First-principles data

| formula | space group | system | measured | method | remark | theoretical VBM–CBM gap [eV] |
|---|---|---|---|---|---|---|
| CoPd | P3m1 | spins ferromagnetic | Pd0.5Co0.5 (alloy): band gap = 0 eV (metallic, no gap) | DFT-PBEsol | - | 0.00 |
| TaNb3N4 | P3m1 | pressure: 3 GPa | - | DFT (LDA) | - | 0.00 |
| PbTiO2Te | Pmm2 | - | - | r²SCAN+rVV10 | - | 0.00 |
| double perovskite Sr2MgWO6 | I4/m | - | band gap = 3.6 eV (powder, diffuse reflectance) | HSE06@PBE | - | 4.85 |
| SiGe | P3m1 | - | Si0.5Ge0.5 (alloy, amorphous): optical gap = 1.43 eV (film, hydrogenated a-Si,Ge:H, about 50 at.% Ge, magnetron sputtered, Tauc plot) | HSE06@PBE | - | 0.95 |
| Ba2TiSnO6 | P4/mmm | +2% uniaxial strain parallel to [001] | - | vdW-DF-cx | - | 1.91 |
| WC2SiO8 | Pm | - | - | DFT-PBEsol | doubtful: a missing or small moment may come from starting with too little spin, or none | 0.00 |
| Sb4S3SeTe2 | - | sheet, +4% uniaxial strain along a shortest lattice vector | - | SCAN | - | 0.62 |
| TaW2 | Fmmm | +1.5% (001) biaxial strain | - | DFT-PBE | - | 0.00 |
| thortveitite-type In2Ge2O7 | - | -1.5% uniaxial strain parallel to [001] | unstrained In2Ge2O7 (C2/m): band gap = 4.43 eV | HSE06@PBE | - | 3.78 |
| wurtzite ZnS | - | +0.75% uniaxial strain parallel to [0001] | unstrained ZnS (2H, P63mc): band gap = 3.91 eV (2 K, gap at Gamma) | GW (G0W0 from PBEsol) | - | 3.35 |
| CsCl-type AgF | - | - | AgF (Fm-3m): band gap = 2.8 eV (4.8 K) | DFT (LDA) | - | 0.00 |
| HfSiO4 | P2 | - | HfSiO4 (amorphous): band gap = 6.0 eV | DFT (r2SCAN) | - | 5.31 |
| HfZr2Nb2N5 | R3m | -0.5% uniaxial strain parallel to [0001] | - | DFT (r2SCAN) | - | 0.00 |
| Na2TaOsO6 | R-3 | - | - | DFT-PBEsol | - | 0.00 |
| YNbO4 | P-4m2 | pressure: 16 GPa | YNbO4 (monoclinic fergusonite, C2/c) at ambient pressure: band gap = 4.55 eV (powder, UV-vis diffuse reflectance) | HSEsol | - | 2.99 |